Simulation summary

Calculations on WMoPt4 in P4/mmm, #123 with DFT-r2SCAN yield a cell parameter a of 2.759 angstrom, a lattice constant c of 12.03 angstrom, a D_calc of 19.22 g cm⁻³, a ⟨dNN⟩ of 2.736 angstrom, a shortest W–neighbor distance in the first coordination shell of 2.736 angstrom and a d_max from W to its first coordination shell of 2.759 angstrom.
With DFT-r2SCAN, we obtain for SrCaPd2Zn in Imm2, #44 a cell parameter a of 4.299 angstrom, a b-axis length of 5.793 angstrom, a lattice constant c of 9.079 angstrom, a D_calc of 5.963 g cm⁻³ and a ⟨dNN⟩ of 2.804 angstrom.
Calculations on Cu4ZrS4 in I-42m, #121 with DFT-r2SCAN yield a cell parameter a of 5.545 angstrom, a lattice constant c of 10.74 angstrom, a D_calc of 4.763 g cm⁻³ and a ⟨dNN⟩ of 2.323 angstrom.
Calculations on Ir2AuZn4 in Cmmm, #65 with DFT-r2SCAN yield a cell parameter a of 5.912 angstrom, a b-axis length of 8.575 angstrom, a lattice constant c of 4.233 angstrom, a D_calc of 13.04 g cm⁻³ and a ⟨dNN⟩ of 2.562 angstrom.
Calculations on AgGeSiAs3 in P1, #1 with DFT-PBEsol yield a cell parameter a of 3.938 angstrom, a b-axis length of 5.833 angstrom, a lattice constant c of 6.925 angstrom, a D_calc of 5.246 g cm⁻³, a ⟨dNN⟩ of 2.398 angstrom and an average bond length from As to its 4 closest atoms of 2.460 angstrom.
With DFT-PBEsol, we obtain for W2RhCo in I4/mmm, #139 a cell parameter a of 3.784 angstrom, a lattice constant c of 7.615 angstrom, a D_calc of 16.13 g cm⁻³ and a ⟨dNN⟩ of 2.676 angstrom.
Calculations on MnNi5 in P4/mmm, #123 with DFT-r2SCAN (remark: not the ground state) yield a cell parameter a of 2.541 angstrom, a lattice constant c of 10.29 angstrom, a D_calc of 8.709 g cm⁻³ and a ⟨dNN⟩ of 2.467 angstrom.
With DFT-r2SCAN, we obtain for MgV4GaC2 in P-6m2 a cell parameter a of 2.935 angstrom, a lattice constant c of 13.39 angstrom, a D_calc of 5.349 g cm⁻³ and a ⟨dNN⟩ of 2.207 angstrom.
With DFT-r2SCAN, we obtain for Mn3Ga2Al in Cmmm, #65 a cell parameter a of 3.797 angstrom, a b-axis length of 11.41 angstrom, a lattice constant c of 3.727 angstrom, a D_calc of 6.814 g cm⁻³, a ⟨dNN⟩ of 2.656 angstrom and a shortest Ga–neighbor distance in the first coordination shell of 2.651 angstrom.
With DFT-HSE06, we obtain for Ca3SiO in Imma, #74 (+1% biaxial strain in the (001) plane) a cell parameter a of 6.712 angstrom, a b-axis length of 9.494 angstrom, a lattice constant c of 6.638 angstrom, a D_calc of 2.580 g cm⁻³, a ⟨dNN⟩ of 2.517 angstrom and a shortest Ca–neighbor distance in the first coordination shell of 2.366 angstrom. When Ca3SiO (Imma) is measured, a = 6.668, b = 9.43, c = 6.668 Å (single crystal, 295 K, single-crystal XRD, on the paper's own axes).
With DFT-r2SCAN, we obtain for HfZr3Pd2 in P4mm (at 4 GPa) a cell parameter a of 3.294 angstrom, a lattice constant c of 10.65 angstrom, a D_calc of 9.551 g cm⁻³, a ⟨dNN⟩ of 2.862 angstrom, a shortest Zr–neighbor distance in the first coordination shell of 2.863 angstrom and a d_max from Zr to its first coordination shell of 3.705 angstrom.
With DFT-r2SCAN, we obtain for CsI2 in C2/m, #12 (-2% biaxial strain in the (100) plane) a cell parameter a of 7.390 angstrom, a b-axis length of 7.226 angstrom, a lattice constant c of 12.58 angstrom, a D_calc of 3.940 g cm⁻³, a ⟨dNN⟩ of 3.323 angstrom and a shortest Cs–neighbor distance in the first coordination shell of 3.799 angstrom.
With DFT-r2SCAN, we obtain for Cu3SbSe4 in I-42m a cell parameter a of 5.663 angstrom, a lattice constant c of 11.29 angstrom, a D_calc of 5.761 g cm⁻³, a ⟨dNN⟩ of 2.426 angstrom and an average bond length from Cu to its 4 closest atoms of 2.401 angstrom. Experimentally, it has a = 5.649, c = 11.243 Å (tetragonal permingeatite, ceramic, XRD) and a density of 6 g/cm³ (298 K, pycnometric).
Calculations on Sr8RuIr3 in Pm-3m, #221 with DFT-r2SCAN yield a cell parameter a of 7.221 angstrom, a D_calc of 6.080 g cm⁻³, a ⟨dNN⟩ of 3.125 angstrom, a shortest Ru–neighbor distance in the first coordination shell of 3.135 angstrom and a d_max from Ru to its first coordination shell of 3.135 angstrom.
Calculations on Ti2Se in P6_3/mmc, #194 with DFT-r2SCAN yield a cell parameter a of 3.284 angstrom, a lattice constant c of 11.27 angstrom, a D_calc of 5.513 g cm⁻³, a ⟨dNN⟩ of 2.592 angstrom, a shortest Ti–neighbor distance in the first coordination shell of 2.592 angstrom and a d_max from Ti to its first coordination shell of 2.829 angstrom.
With r²SCAN+rVV10, we obtain for SnGe3Se4 in Pm, #6 a cell parameter a of 4.560 angstrom, a b-axis length of 3.877 angstrom, a lattice constant c of 11.09 angstrom, a D_calc of 5.526 g cm⁻³, a ⟨dNN⟩ of 2.581 angstrom and an interaxial angle β in the conventional cell of 90.26 deg.
With DFT-r2SCAN, we obtain for η-AuSn4 in Ccce, #68 a cell parameter a of 6.490 angstrom, a b-axis length of 12.03 angstrom, a lattice constant c of 6.534 angstrom, a D_calc of 8.748 g cm⁻³, a ⟨dNN⟩ of 2.891 angstrom and a shortest Au–neighbor distance in the first coordination shell of 2.891 angstrom. Experimentally, AuSn4 (Ccce) has a = 6.516 Å (298 K, Bond X-ray diffractometry, on the paper's own axes). Experimentally, AuSn4 (Aea2) has a density of 8.931 g/cm³ (297.8 K, specific gravity of alloy at this composition).
With DFT-r2SCAN, we obtain for CdSiN2 in I-42d, #122 a cell parameter a of 4.801 angstrom, a lattice constant c of 8.165 angstrom, a D_calc of 5.947 g cm⁻³, a ⟨dNN⟩ of 1.880 angstrom, a shortest Cd–neighbor distance in the first coordination shell of 2.279 angstrom and a d_max from Cd to its first coordination shell of 2.279 angstrom.
With DFT-r2SCAN, we obtain for YNbSe4 in C2/c (-1% biaxial strain in the (010) plane) a cell parameter a of 8.078 angstrom, a b-axis length of 14.29 angstrom, a lattice constant c of 6.377 angstrom, a D_calc of 5.587 g cm⁻³, a ⟨dNN⟩ of 2.568 angstrom and a shortest Nb–neighbor distance in the first coordination shell of 2.441 angstrom.
Calculations on MgHgTe2 in Pmn2_1, #31 (at 1 GPa) with DFT-HSE06 yield a cell parameter a of 4.585 angstrom, a b-axis length of 9.109 angstrom, a lattice constant c of 6.455 angstrom, a D_calc of 5.915 g cm⁻³, a ⟨dNN⟩ of 2.785 angstrom and a shortest Hg–neighbor distance in the first coordination shell of 2.815 angstrom.
With DFT-r2SCAN, we obtain for In3Al3N2As4 in P3m1, #156 a cell parameter a of 3.896 angstrom, a lattice constant c of 19.17 angstrom, a D_calc of 4.962 g cm⁻³ and a ⟨dNN⟩ of 2.297 angstrom.
With DFT-HSE06, we obtain for Ruddlesden-Popper Ba2SnO4 in I4/mmm, #139 (+0.5% uniaxial strain along [001]) a cell parameter a of 4.149 angstrom, a lattice constant c of 13.33 angstrom, a D_calc of 6.622 g cm⁻³, a ⟨dNN⟩ of 2.236 angstrom, a shortest O–neighbor distance in the first coordination shell of 2.066 angstrom and a d_max from O to its first coordination shell of 2.074 angstrom. Experiment gives Ba2SnO4 (I4/mmm) a density of 6.4 g/cm³ (nanostructure, experimental, nanocrystalline powder, hydrostatic in toluene). Experiment gives unstrained Ba2SnO4 (I4/mmm) a = 4.13, c = 13.27 Å.
With DFT-r2SCAN, we obtain for Nb5Bi in Cmmm, #65 a cell parameter a of 4.645 angstrom, a b-axis length of 13.87 angstrom, a lattice constant c of 3.542 angstrom, a D_calc of 9.802 g cm⁻³, a ⟨dNN⟩ of 2.868 angstrom and an average bond length from Nb to its 8 closest atoms of 2.909 angstrom.
With DFT-r2SCAN, we obtain for In3Al2Sb3As2 in R3m, #160 (at 1.5 GPa) a cell parameter a of 4.353 angstrom, a lattice constant c of 53.58 angstrom, a D_calc of 5.175 g cm⁻³, a ⟨dNN⟩ of 2.617 angstrom and an average distance from the Sb site to its 4 nearest neighbors of 2.721 angstrom.